We ran AM05 on Y5CSe4 in No. 87 and found that its density of states within about 0.2 eV of the Fermi energy is 0.450 states/eV per atom.
We ran GFN1-xTB (tight binding) on 8H-SiC (-2.4% biaxial strain in the (11-20) plane) and found that its theoretical E_g is 2.0 eV. Experimentally, unstrained SiC (8H, P63mc) has a band gap of 2.86 eV (indirect, exciton gap).
We ran DFT-HSE06 on InScYN3 in No. 44 (-0.75% uniaxial strain along [001]) and found that its theoretical E_g is 2.3 eV.
When AmO2 in Fm-3m (+2.25% biaxial strain in the (001) plane) is calculated with DFT-PBEsol, the mean atomic volume is 13 Å³/atom. Experimentally, unstrained AmO2 (Fm-3m) has a volume of 12.95 Å³/atom (diffraction).
We ran OFR2 on Rh4FeSi2 in No. 166 and found that its density of states within about 0.2 eV of the Fermi energy is 0.282 states/eV per atom, its spin polarization P close to the Fermi level is 26.98 % and its maximum local spin moment is 3.067 μ_B.
We ran PET-MAD-S 1.6 (machine-learned potential) on MoV3C4 in No. 139 and found that its C44 is 130.5 GPa, its Poisson's ratio ν_H in the Hill approximation is 0.230, its longitudinal acoustic velocity (polycrystalline average) is 8.382 km/s, its polycrystalline shear wave velocity is 4.964 km/s and its Debye temperature from elastic constants is 776.8 K.
We ran DFT-r2SCAN on TiNaS2 in No. 164 and found that its C13 is 32.88 GPa, its C33 is 128.1 GPa, its C44 is 37.54 GPa, its Poisson's ratio ν_H in the Hill approximation is 0.234, its longitudinal acoustic velocity (polycrystalline average) is 6.350 km/s and its polycrystalline shear wave velocity is 3.742 km/s.
We ran MACE-MPA-0 (machine-learned potential) on LiMgIr8Zn2Ga4 in I4/mmm and found that its Hill-averaged shear modulus G_H is 91.32 GPa, its E_Hill is 239.0 GPa, its C11 is 311.0 GPa, its C12 is 157.6 GPa, its C13 is 157.3 GPa and its C33 is 306.6 GPa.
We ran AM05 on Mn4TaHf3 in No. 123 and found that its density of states within about 0.2 eV of the Fermi energy is 1.030 states/eV per atom.
We ran DFT-r2SCAN on Cd4S3Se in No. 6 and found that its harmonic average of the effective mass of holes over crystal directions is 0.380 m₀.
When CrS in No. 194 (+2.4% biaxial strain in the (0001) plane) is calculated with BEEF-vdW, the energy difference ΔE with respect to the unstrained lattice is 5.192 meV/atom and the average in-plane normal stress (+ tensile, − compressive) is 2.173 GPa.
We ran vdW-DF3-opt1 on Ga4Rh2Zr3 in No. 174 (at 8 GPa) and found that its density of states within about 0.2 eV of the Fermi energy is 0.317 states/eV per atom.
We ran DFT (LDA) on InFe3Mg2 in No. 166 and found that its m_L (most magnetic element) is 0.052 μ_B, its Poisson's ratio ν_H in the Hill approximation is 0.291, its longitudinal acoustic velocity (polycrystalline average) is 5.259 km/s, its polycrystalline shear wave velocity is 2.855 km/s and its Debye temperature from elastic constants is 386.3 K.
We ran DFT-PBEsol on Cu4Ni3Ru in No. 115 and found that its density of states within about 0.2 eV of the Fermi energy is 1.145 states/eV per atom, its spin polarization P close to the Fermi level is -21.33 %, its maximum local spin moment is 0.918 μ_B, its MAE per atom (> 0 for easy axis) is 0.071 meV/atom, its uniaxial magnetocrystalline anisotropy constant K_u (positive for easy axis) is 1.008 MJ/m³ and its m_L (most magnetic element) is 0.027 μ_B.
When hexagonal NiSrO3 is calculated with rev-vdW-DF2, the theoretical minimum direct band gap is 1.295 eV.
When Ag2ScAlS2Te2 in C2 is calculated with DFT-HSE06, the density is 4.605 g/cc, the mean nearest-neighbour (NN) spacing is 2.471 angstrom, the unit-cell parameter a is 8.504 angstrom, the lattice parameter b is 11.71 angstrom, the length of lattice vector c is 6.115 angstrom and the lattice angle β of the conventional cell is 134.0 °.
When CaIr2Pb7 in I4/mmm (on the lattice of CaIr2In7) is calculated with DFT-r2SCAN, the B_0 is 129 GPa.
We ran r²SCAN+D3(BJ) on Bi4HgZnRb4Cs4 in No. 12 (at 1 GPa) and found that its mean atomic volume is 49 Å³/atom.
When GaPd2Ba in No. 166 (-1.5% biaxial strain in the (0001) plane, other dimensions held) is calculated with rev-vdW-DF2, the density of states within about 0.2 eV of the Fermi energy is 0.466 states/eV per atom and the average v_F is 5.091 10⁵ m/s.
When LuYN2 in No. 164 (-1.2% biaxial strain in the (0001) plane) is calculated with MS0, the mean atomic volume is 14 Å³/atom.
When Mn2GeSe4 in No. 121 (-0.8% uniaxial strain along [001]) is calculated with HSE12s, the net spin moment is 0.0 μB per atom.
When Ir7Sn in Fm-3m is calculated with PET-OMAD-S (machine-learned potential), the B_0 is 296 GPa.
We ran WC on CuAu-ordered CuInS2 in P-4m2 (+1% uniaxial strain along [110]) and found that its reflectance R at λ = 589 nm is 26.22 %, its RI at 589 nm is 2.812, its extinction coefficient k at 589 nm is 0.846, its RI at 193 nm is 1.821 and its extinction coefficient k at 193 nm is 1.781. Measurements on unstrained CuInS2 (chalcopyrite, I-42d) find a refractive index of 2.6.
We ran BEEF-vdW on GaCo2Ge in No. 225 and found that its net spin moment is 0.3 μB per atom.
When SnBa4Br10 in No. 87 is calculated with DFT-HSE06, the electron effective mass m* is 1.37 m₀.
We ran DFT-r2SCAN on In2BAl2P5 in No. 119 and found that its electron effective mass m* is 0.38 m₀.
When orthorhombic CrB (+1.5% shear strain between [001] and [100]) is calculated with DFT-PBEsol, the density of states within about 0.2 eV of the Fermi energy is 0.665 states/eV per atom, the average v_F is 3.414 10⁵ m/s, the energy difference ΔE with respect to the unstrained lattice is 1.704 meV/atom and the shear stress τ is 4.471 GPa.
When Bi8Te3 in No. 166 (-1% biaxial strain in the (0001) plane) is calculated with GFN1-xTB (tight binding), the energy difference ΔE with respect to the unstrained lattice is 1.332 meV/atom and the average in-plane normal stress (+ tensile, − compressive) is -0.656 GPa.
We ran PET-OMat-S (machine-learned potential) on Cu8Ge in I4/mmm and found that its lowest optical phonon frequency at Γ (imaginary shown as negative) is 122.4 cm⁻¹.
We ran DFT (LDA) on rock-salt YSe in Fm-3m and found that its B_0 is 94 GPa. Experiment gives it a bulk modulus of 82 GPa (powder, high-pressure energy-dispersive XRD).
When Mg4TiAg5 in P4/mmm is calculated with DFT-PBEsol, the density of states within about 0.2 eV of the Fermi energy is 0.448 states/eV per atom, the spin polarization P close to the Fermi level is 9.83 % and the maximum local spin moment is 0.717 μ_B.
When Pt6CoCr in No. 99 (+1% biaxial strain in the (001) plane) is calculated with DFT-r2SCAN, the net spin moment is 0.0 μB per atom.